{"compound": "AgPt", "space_group": "No. 129", "method": "HSE12", "cell volume per atom [Å3/atom]": 16.2}
{"compound": "sulphur trioxide", "space_group": "No. 14", "method": "r2SCAN+rVV10", "cell volume per atom [Å3/atom]": 12.7, "observed": "volume = 13.78 Å³/atom (diffraction)"}
{"compound": "ordered CdGe₀.₅Si₀.₅As₂", "space_group": "No. 121", "method": "r²SCAN", "cell volume per atom [Å3/atom]": 24.7}
{"compound": "Pd7Zn", "space_group": "Fm-3m", "method": "GGA-PBEsol", "cell volume per atom [Å3/atom]": 14.4}
{"compound": "Bi₄Se₂S", "space_group": "No. 166", "system": "at 3 GPa", "method": "HSE06+D3(BJ)", "cell volume per atom [Å3/atom]": 26.6}
{"compound": "PdAlTe₄", "space_group": "No. 12", "system": "-1.6% biaxial strain in the (001) plane", "method": "PET-OMAD-S (machine-learned potential)", "cell volume per atom [Å3/atom]": 24.6}
{"compound": "Sn₃SeS₅", "space_group": "No. 146", "system": "-2.25% uniaxial strain along [11-20]", "method": "LDA", "cell volume per atom [Å3/atom]": 21.8}
{"compound": "MoGeSi", "space_group": "No. 65", "method": "GGA-PBEsol", "cell volume per atom [Å3/atom]": 14.0}
{"compound": "Cd₂ZnSe₂Te", "space_group": "No. 44", "method": "Stillinger-Weber (force field)", "cell volume per atom [Å3/atom]": 27.9}
{"compound": "ordered RbIn₀.₅Ga₀.₅S₂", "space_group": "No. 10", "method": "optPBE-vdW", "cell volume per atom [Å3/atom]": 24.8}
{"compound": "Cr₃N₂", "space_group": "No. 166", "system": "-2.4% uniaxial strain along [1-100]", "method": "GGA-PBEsol", "cell volume per atom [Å3/atom]": 8.5}
{"compound": "Al₂ZrO₅", "space_group": "No. 63", "system": "+1% biaxial strain in the (001) plane", "method": "GGA-PBEsol", "cell volume per atom [Å3/atom]": 11.2}